Crystal, Space group, Case, Method, Remark, Result, lab value
SrRu2O6, P-31m, biaxially strained by -0.8% in the (10-10) plane, r2SCAN, -, strain energy per atom 0.601 meV atom⁻¹; average in-plane stress (tensile positive) -0.968 GPa, -
Hf2NbAl, P4/mmm, -, r2SCAN, -, N(E) within ~0.2 eV of EF 1.112 states/eV per atom; average electron speed at the Fermi level 2.808 10⁵ m/s; directionally averaged bare plasma frequency 4.074 eV; unscreened plasma energy in the basal plane 3.628 eV; intraband plasma frequency ωp (E ∥ c) 4.844 eV; direction-averaged resistivity scaling figure of merit (ρ0λ) 10.26 10⁻¹⁶ Ω m², -
NiIn2, I4/mcm, -, HSE06, -, N(E) within ~0.4 eV of EF 0.358 states/eV per atom, -
Ba2OsH6, Fm-3m, -, LDA, -, E_f -0.68 eV atom⁻¹, -
SiO2, I-42d, +1% uniaxial strain along [110], r2SCAN+D3(BJ), without LO-TO splitting, top zone-centre optical mode 1124 cm⁻¹, unstrained SiO2 (P42/mnm): highest zone-centre phonon 966.2 cm⁻¹ (Raman)
SrY2O4, Fd-3m, -, PBEsol, without LO-TO splitting, top zone-centre optical mode 554 cm⁻¹, -
ordered W0.5Mo0.5Rh, Pmm2, -, PBEsol, without LO-TO splitting, top zone-centre optical mode 227 cm⁻¹, -
RbMgAgTe2, I-4m2, -, PBEsol, -, polycrystalline shear modulus in the Voigt-Reuss-Hill approximation 10.86 GPa; Hill-averaged Young's modulus 28.22 GPa; C11 53.53 GPa; C12 9.17 GPa; C13 12.82 GPa, -
ordered Cs0.5Rb0.5LiZnS2, C2, -, PET-OMat-S (machine-learned potential), -, Debye characteristic temperature from elastic data 203.5 K, -
Tl6WO12, R-3, -, PET-OMAD-S (machine-learned potential), -, volume 13.6 Å^3/atom, -
HfNbGaC, P-3m1, -, HSE06, -, lowest zone-centre optic mode frequency (negative when imaginary) 68.13 cm⁻¹, -
InAl2GaBAs5, Cm, biaxially strained by +2% in the (001) plane, r2SCAN, -, volume 22.3 Å^3/atom, -
GaSeI, C2/m, -, rVV10, -, electron band mass 0.36 mₑ, -
quaternary Heusler MnCoNiSn, -, biaxially strained by +1% in the (001) plane, HISS, -, total magnetic moment per atom 1.54 μ_B/atom, "unstrained MnCoNiSn (F-43m): saturation moment per atom 1.2 μB (5 K, magnetisation isotherm to 50 kOe)"
InYAl, P6_3/mmc, -, OFR2, -, E_f -0.51 eV atom⁻¹, -
Cs2Rb2BeAsP, R3m, +2.25% biaxial strain in the (0001) plane, r2SCAN+D3(BJ)-ATM, -, volume 40.5 Å^3/atom, -